Crystal, Space group, System, Theory, Remark, Result, lab value
orthorhombic magnesium silicon nitride, -, "(100) surface, 5.3 Å film", PBE0@PBE, -, calculated E_gap 4.2 eV, bulk MgSiN2 (Pna21): band gap = 5.6 eV (X-ray emission and absorption)
MoSiC2, P3m1, "(11-20) surface, 7.7 Å film", r2SCAN, -, N(E) within ~0.2 eV of EF 0.454 states/eV per atom, -
LiAg2Ga, "Fm-3m, cubic", "(110) surface, 9.0 Å film", PBE, doubtful, N(E) within ~0.2 eV of EF 0.274 states/eV per atom, -
Pd2Si, Fm-3m, "Ag substituting for Pd, 1 in 16", AM05, "doubtful: the average over energy may be far from the value at the Fermi level itself, and can even change the other way", N(E) within ~0.4 eV of EF 0.478 states/eV per atom, -
Ni6In2BiSb, "Pmm2, orthorhombic", -, revPBE, doubtful: it includes the strain energy of another functional's geometry, formation enthalpy 0.0 eV/atom, -
SiSn, R-3m, "(10-11) surface, 7.1 Å film, hydrogen-capped", MACE-MPA-0 (machine-learned potential), -, excess energy per unit surface area vs. the bulk and free H2 molecules 0.297 J/m2, -
KMgNiO6I, "P312, trigonal", "(11-20) surface, 5.2 Å film", r2SCAN, -, maximum site-projected spin moment 1.041 μ_B, -
PtSTe, P3m1, "As substituting for S, 1 in 9", PBE+D3(BJ), -, cell length a 3.843 Å; unit-cell edge length c 4.748 Å; avg. dopant–NN distance (3 neighbors) 2.548 Å; relative change in volume per atom 0.748 %, -
ordered Cs0.5K0.5Br, "R-3m, rhombohedral", "(11-20) surface, 9.9 Å film", PBE, -, ionization potential (IP) 5.5 eV, -
TiCrI6, R3, "sheet, 1 layer", PBE+D3(BJ), -, maximum site-projected spin moment 3.068 μ_B, -
InSe, R3m, "sheet, 2 layers", rSCAN, -, electron affinity 4.5 eV, "InSe (layered, R3m): electron affinity = 4.45 eV (few layers)"
BiSbSTe2, "R3m, rhombohedral", "sheet, 3 layers", HSE06, -, calculated min. direct gap 0.188 eV, -
Cu2Al3, "P-3m1, trigonal", "(0001) surface, 20.2 Å film", revPBE, doubtful: it includes the strain energy of another functional's geometry, surface energy σ 1.0 J/m2, -
Al2B2PN3, P-6m2, -, rVV10, -, N(E) within ~0.4 eV of EF 0.090 states/eV per atom, -
B20 manganese monosilicide, "P2_13, cubic", -, PBEsol, -, magnetic moment per atom 0.5 μB per atom, saturation moment per atom = 0.2 μB (magnetization measurement)
orthorhombic germanium monosulfide, -, "sheet, 2 layers", HSE06@PBE, -, electron affinity 3.2 eV, GeS (Pnma): electron affinity = 4.11 eV (photoemission ionisation energy minus band gap)
niobium iron antimonide half-Heusler, -, "neutral missing Fe atom, 24-atom cell, from the pure elements", PBEsol, -, E_f 3.0 eV, -
hcp palladium, "P6_3/mmc, hexagonal", "(0001) surface, 13.7 Å film", PBE, -, surface energy σ 1.2 J/m2, "Pd (fcc, Fm-3m): mean surface energy = 2.1 J/m²"
ZrSiO4, P2, -, PBEsol, -, average electron effective mass 0.62 m₀, -
zinc-blende CdS, F-43m, "In substituting for Cd, 1 in 16", PBEsol, -, cell length a 5.854 Å; avg. dopant–NN distance (4 neighbors) 2.515 Å; relative change in volume per atom 1.103 %, -
SnGeSSe, R3m, "neutral Ge vacancy, 28-atom cell", r2SCAN0, "doubtful: the k-mesh, or the interpolation on it, may be too coarse", calculated largest spacing between adjacent energy levels near the Fermi level 0.585 eV; calculated gap between the highest occupied and lowest unoccupied levels 0.585 eV, -
AsSbSTe2, -, "sheet, under +1.6% of biaxial strain in its plane", PBE+D3, -, calculated largest spacing between adjacent energy levels near the Fermi level 0.891 eV; calculated gap between the highest occupied and lowest unoccupied levels 0.891 eV, -
Ba, Fm-3m, "(111) surface, 14.3 Å film", LDA, doubtful, N(E) within ~0.2 eV of EF 1.677 states/eV per atom, -
Ge5Si2C5, "Pm, monoclinic", "neutral C-on-Si antisite (3-fold site), 24-atom cell", PBEsol, -, N(E) within ~0.4 eV of EF 0.137 states/eV per atom, -
HfSeTe, P3m1, "neutral Hf vacancy, 27-atom cell, from the pure elements", r2SCAN+rVV10, doubtful: it includes the strain energy of another functional's geometry, E_f 5.3 eV, -
Si (silicon), -, "(001) surface, 20.5 Å film, hydrogen-capped", AM05, doubtful: it includes the strain energy of another functional's geometry, excess energy per unit surface area vs. the bulk and free H2 molecules 0.495 J/m2, -
W, Im-3m, -, r2SCAN, -, average volume per atom 16 Å3/atom, volume = 15.85 Å³/atom (diffraction)
HfZrSi2O8, I-4m2, "Sb substituting for Si (site 2 of 2), 25% Sb", PBEsol, doubtful, calculated largest spacing between adjacent energy levels near the Fermi level 1.614 eV, -
PdNiGe2, Pmn21, "(100) surface, 3.6 Å film", PBE, -, surface energy σ 1.0 J/m2, -
TaWMo2S8, "P3m1, trigonal", "neutral missing S atom (site 2 of 8), 36-atom cell, from the pure elements", r2SCAN+D3(BJ), -, E_f 3.1 eV, -
A15 Zr3Au, "Pm-3n, cubic", "neutral Au-on-Zr antisite, 32-atom cell, Zr-rich", PET-OMat-S (machine-learned potential), -, E_f 1.2 eV, -
NbC, P63/mmc, -, PET-OMAD-S (machine-learned potential), -, average volume per atom 11 Å3/atom, NbC (Fm-3m): volume = 11.16 Å³/atom (diffraction)